Computed values

We ran DFT-PBEsol on alpha-ditantalum carbide (at 6 GPa) and found that its single-crystal elastic constant C33 is 567.3 GPa, its single-crystal elastic constant C44 is 148.2 GPa, its ν_VRH is 0.275, its polycrystalline longitudinal sound velocity is 5.729 km s⁻¹, its S-wave velocity of the polycrystalline material is 3.194 km s⁻¹ and its elastic-constant Debye temperature TD is 446.3 K. We ran DFT-PBEsol on xenotime-type lutetium(III) phosphate (at 12 GPa) and found that its single-crystal elastic constant C33 is 446.4 GPa, its single-crystal elastic constant C44 is 90.26 GPa, its ν_VRH is 0.343, its polycrystalline longitudinal sound velocity is 6.780 km s⁻¹, its S-wave velocity of the polycrystalline material is 3.314 km s⁻¹ and its elastic-constant Debye temperature TD is 502.4 K. In experiments on LuPO4 (I41/amd) at ambient pressure, the C33 is 382 GPa (Brillouin scattering), the C44 is 84.6 GPa (Brillouin scattering), the Poisson's ratio is 0.31 (Hill average of elastic constants measured by Brillouin scattering), the longitudinal speed of sound is 6.396 km/s (single crystal, Hill average of earlier measured single-crystal elastic constants), the transverse speed of sound is 3.35 km/s (as a Hill average, from the elastic constants) and the Debye temperature is 495 K (as a Hill average, from the elastic constants). When Zr2HfC (P6_3/mmc) is calculated with DFT-r2SCAN, the single-crystal elastic constant C33 is 224.7 GPa, the single-crystal elastic constant C44 is 64.64 GPa, the ν_VRH is 0.241, the polycrystalline longitudinal sound velocity is 5.298 km s⁻¹, the S-wave velocity of the polycrystalline material is 3.096 km s⁻¹ and the elastic-constant Debye temperature TD is 386.5 K. We ran WC on wurtzite MgS (P63mc) and found that its single-crystal elastic constant C33 is 67.41 GPa, its single-crystal elastic constant C44 is 17.79 GPa, its ν_VRH is 0.366, its polycrystalline longitudinal sound velocity is 6.168 km s⁻¹, its S-wave velocity of the polycrystalline material is 2.837 km s⁻¹ and its elastic-constant Debye temperature TD is 334.3 K. When InAl2N3 (P3m1) (-1.5% biaxial strain in the (0001) plane) is calculated with DFT-PBEsol, the single-crystal elastic constant C33 is 408.8 GPa, the single-crystal elastic constant C44 is 65.28 GPa, the E(ε) − E(0) is 6.833 meV atom⁻¹, the average of the two in-plane principal stresses (tension taken as positive) is -5.976 GPa, the ν_VRH is 0.304 and the polycrystalline longitudinal sound velocity is 7.822 km s⁻¹. When zircon-type lutetium vanadate (I4_1/amd) is calculated with DFT-PBEsol, the single-crystal elastic constant C33 is 317.1 GPa, the single-crystal elastic constant C44 is 46.51 GPa, the ν_VRH is 0.334, the polycrystalline longitudinal sound velocity is 5.905 km s⁻¹, the S-wave velocity of the polycrystalline material is 2.947 km s⁻¹ and the elastic-constant Debye temperature TD is 421.9 K. We ran DFT-PBEsol on CuWAl6 (P4/mmm) and found that its single-crystal elastic constant C33 is 180.1 GPa, its single-crystal elastic constant C44 is 16.01 GPa, its ν_VRH is 0.393, its polycrystalline longitudinal sound velocity is 5.233 km s⁻¹, its S-wave velocity of the polycrystalline material is 2.197 km s⁻¹ and its elastic-constant Debye temperature TD is 301.0 K. When hcp La (P63/mmc) is calculated with DFT-PBEsol, the single-crystal elastic constant C33 is 51.40 GPa, the single-crystal elastic constant C44 is 8.90 GPa, the ν_VRH is 0.292, the polycrystalline longitudinal sound velocity is 2.576 km s⁻¹, the S-wave velocity of the polycrystalline material is 1.397 km s⁻¹ and the elastic-constant Debye temperature TD is 142.6 K. As measured, La (A3 (hexagonal), P63/mmc) has a Poisson's ratio of 0.288. As measured, La (dhcp, P63/mmc) has a Debye temperature of 142 K. As measured, La (hexagonal, P63/mmc) has a longitudinal speed of sound of 2770 m/s (293 K). As measured, La (α, P63/mmc) has a transverse speed of sound of 1540 m/s. We ran DFT-r2SCAN on LiPt5 (P6/mmm) and found that its single-crystal elastic constant C33 is 410.3 GPa, its single-crystal elastic constant C44 is 67.30 GPa, its ν_VRH is 0.321, its polycrystalline longitudinal sound velocity is 4.214 km s⁻¹, its S-wave velocity of the polycrystalline material is 2.163 km s⁻¹ and its elastic-constant Debye temperature TD is 277.8 K. We ran DFT-PBEsol on InGaN2 (P-4m2) ([001] axis strained uniaxially by -2.4%) and found that its single-crystal elastic constant C33 is 206.0 GPa, its single-crystal elastic constant C44 is 105.6 GPa, its E(ε) − E(0) is 2.870 meV atom⁻¹, its ν_VRH is 0.306, its polycrystalline longitudinal sound velocity is 6.234 km s⁻¹ and its S-wave velocity of the polycrystalline material is 3.295 km s⁻¹. When matlockite-type SrFBr (P4/nmm) is calculated with DFT-PBEsol, the single-crystal elastic constant C33 is 51.55 GPa, the single-crystal elastic constant C44 is 28.03 GPa, the ν_VRH is 0.280, the polycrystalline longitudinal sound velocity is 3.991 km s⁻¹, the S-wave velocity of the polycrystalline material is 2.204 km s⁻¹ and the elastic-constant Debye temperature TD is 263.9 K. In experiments on it, the C33 is 53.3 GPa. When titanium diboride (TiB2) (P6/mmm) (fixed MgB2 cell) is calculated with DFT-PBEsol, the single-crystal elastic constant C33 is 284.9 GPa, the single-crystal elastic constant C44 is 169.9 GPa, the directionally averaged bare plasma frequency is 3.478 eV, the intraband plasma energy for polarisation parallel to the basal plane is 3.492 eV, the c-axis Drude plasma frequency is 3.450 eV and the ρ0λ averaged over transport directions is 24.51 10⁻¹⁶ Ω m². As measured, unstrained TiB2 (P6/mmm) has a C33 of 454.5 GPa (single crystal, 300 K, rectangular parallelepiped resonance). As measured, unstrained TiB2 (hexagonal, P6/mmm) has a C44 of 250 GPa (single crystal, 298 K). We ran DFT-PBEsol on Rb2O6IBr (R3m) and found that its single-crystal elastic constant C33 is 31.34 GPa, its single-crystal elastic constant C44 is 15.79 GPa, its maximum phonon frequency at Γ (simulation cell) is 774.5 cm-1, its ΔH_mix relative to RbO3Br (R3m) and RbO3I (R3m) is 11.75 meV atom⁻¹, its ν_VRH is 0.223 and its polycrystalline longitudinal sound velocity is 3.124 km s⁻¹. We ran DFT-r2SCAN on Hf2TaNbC4 (P4/mmm) and found that its single-crystal elastic constant C33 is 629.4 GPa, its single-crystal elastic constant C44 is 196.7 GPa, its ν_VRH is 0.197, its polycrystalline longitudinal sound velocity is 6.919 km s⁻¹, its S-wave velocity of the polycrystalline material is 4.252 km s⁻¹ and its elastic-constant Debye temperature TD is 614.2 K. When ScGaN2 (P3m1) (+1.5% biaxial strain in the (0001) plane) is calculated with DFT-PBEsol, the single-crystal elastic constant C33 is 153.5 GPa, the single-crystal elastic constant C44 is 63.80 GPa, the E(ε) − E(0) is 3.827 meV atom⁻¹, the average of the two in-plane principal stresses (tension taken as positive) is 3.142 GPa, the ν_VRH is 0.327 and the polycrystalline longitudinal sound velocity is 6.905 km s⁻¹. When Ba2CuO2Br (R-3m) is calculated with DFT-PBEsol, the single-crystal elastic constant C33 is 66.97 GPa, the single-crystal elastic constant C44 is 13.96 GPa, the ν_VRH is 0.355, the polycrystalline longitudinal sound velocity is 3.664 km s⁻¹, the S-wave velocity of the polycrystalline material is 1.738 km s⁻¹ and the elastic-constant Debye temperature TD is 198.5 K.